We ran SevenNet-l3i5 (machine-learned potential) on VCoO₄ (P2/c, #13) and found that its average volume per atom is 9.4 A^3/atom.
We ran rVV10 on C₁₂H₈N₂O₄ (P1̄, #2) (at 2 GPa) and found that its average volume per atom is 8.5 A^3/atom. In the lab, C12H8N2O4 (P-1) at ambient pressure shows a volume of 9.78 Å³/atom (298 K, diffraction).
We ran SevenNet-0 (machine-learned potential) on SnMgF₆ (P3̄1c, #163) and found that its average volume per atom is 13.7 A^3/atom.
When IrNO₂F₆ (Cmmm, #65) is calculated with r2SCAN+D3(BJ), the average volume per atom is 12.6 A^3/atom.